PET-OMat-S (machine-learned potential) gives HfTa4W2C7 (R3m) (-0.75% biaxial strain in the (0001) plane) a volume per atom of 11.1 Å^3/atom.
PET-OMat-S (machine-learned potential) gives K2TaNbO6 (R3m) (-0.75% biaxial strain in the (0001) plane) a volume per atom of 13.2 Å^3/atom.
DFT (PBEsol) gives InAlNSb (R3m) a ΔH_f of -0.01 eV per atom.
GFN1-xTB (tight binding) gives Co3PtSi4 (R3) a bulk modulus B of 147 GPa.
DFT (PBEsol) predicts that Ba3ZrHf2O9 (P4/mmm) has a CBM effective mass of 0.51 m₀.
CHGNet 0.3.0 (machine-learned potential) gives ordered Cd0.5Zn0.5Se (P-4m2) (remark: without LO-TO splitting) an ω_max(Γ) of 158 1/cm.
MACE-MPA-0 (machine-learned potential) predicts that Ti4VN5 (R-3m) (+0.75% biaxial strain in the (11-20) plane) has an elastic strain energy of 1.481 meV per atom and a mean in-plane stress (negative in compression) of 3.341 GPa.
DFT (LDA) predicts that Y2ScInN4 (P2/m) ((010) plane strained biaxially by -1.5%) has a computed E_g of 0.56 eV.
DFT (PBEsol) predicts that CoZrN2Cl (F222) ((001) plane strained biaxially by +2.4%) has a unit-cell parameter a of 5.161 Å, a unit-cell edge length b of 5.372 Å, a unit cell dimension c of 10.82 Å, a mass density of 4.731 g/cm^3, a mean nearest-neighbor separation of 1.997 Å and a shortest Co–X distance (X in the first shell) of 1.774 Å.
rev-vdW-DF2 predicts that Sc2Ge2Te5 (P-3m1) (-1.2% [0001] uniaxial strain) has a mean ε_trans of 0.250 %.
PET-OMat-S (machine-learned potential) gives HfSTe (P-6m2) (remark: doubtful: it includes the strain energy of another functional's geometry) a ΔH_f of -0.96 eV per atom.
PET-OMAD-S (machine-learned potential) gives Ti2ZrMoSi4 (Pm) (-3% uniaxial strain along [001], other dimensions held) an elastic strain energy of 10.34 meV per atom and a uniaxial stress (tension positive) of -7.506 GPa.
PET-OMat-S (machine-learned potential) predicts that Ag6NAs (P-6m2) has a ΔH_f of 0.53 eV per atom.
HSEsol gives MnSe (P63/mmc) a computed smallest direct gap of 2.330 eV and a maximum atom-resolved spin moment of 4.330 μ_B. Experimentally, MnSe (F-43m) has a band gap of 3.4 eV (film).
DFT (PBEsol) predicts that Ge3HfO8 (Immm) has a computed E_g of 1.61 eV.
rev-vdW-DF2 predicts that Pd2TeSe3 (Pc) (-3% biaxial strain in the (001) plane) has a strain perpendicular to the (001) plane of 6.216 %.
DFT (PBE) gives SrGeN2 (P4/nmm) a volume per atom of 14.4 Å^3/atom.
optB88-vdW predicts that zinc-blende TiC has an arithmetic mean of the Voigt and Reuss shear moduli of 42.70 GPa, a VRH-averaged elastic modulus E of 118.1 GPa, an elastic stiffness c11 of 196.6 GPa, an elastic stiffness c12 of 152.8 GPa and an elastic stiffness c44 of 66.61 GPa. When TiC (Fm-3m) is measured, the shear modulus is 182 GPa (isotropic average of measured elastic constants). When TiC (rocksalt, Fm-3m) is measured, the Young's modulus is 430 GPa.
PET-OMat-S (machine-learned potential) predicts that LaGa2 (P6/mmm) (remark: without LO-TO splitting) has an ω_max(Γ) of 233 1/cm.
vdW-DF-cx gives WN (F-43m) a DOS within ~0.2 eV of E_F of 0.927 states/eV per atom and a relative energy vs. the wurtzite polymorph of 317.0 meV per atom.
rigid-ion Morse (force field) predicts that ordered Ge0.25Si0.75O2 (C2/m) ((001) plane strained biaxially by +2.4%) has a volume per atom of 8.9 Å^3/atom.
revTPSS predicts that Sc2GeHfO7 (Cm) (remark: doubtful) has a CBM effective mass of 1.49 m₀.
SCAN gives Mn9InGa2 (P-62m) ((0001) plane strained biaxially by +2%) a net magnetization of 2.21 Bohr magnetons per atom.
PET-OMat-S (machine-learned potential) gives a sheet of SnReS4 a ΔH_f of -0.19 eV per atom.